Calculated properties

compound; space group; case; method; volume [Å³ per atom]; measured
orthorhombic HfGa2; Cmcm, orthorhombic; -; HSEsol+SOC; 17.4; HfGa2 (I41/amd): volume 17.36 Å³/atom (diffraction)
cubic Si (silicon); Ia-3, cubic; external pressure of 4.5 GPa; SCC-DFTB (tight binding); 17.8; Si (Ia-3) at ambient pressure: volume 18.26 Å³/atom (diffraction)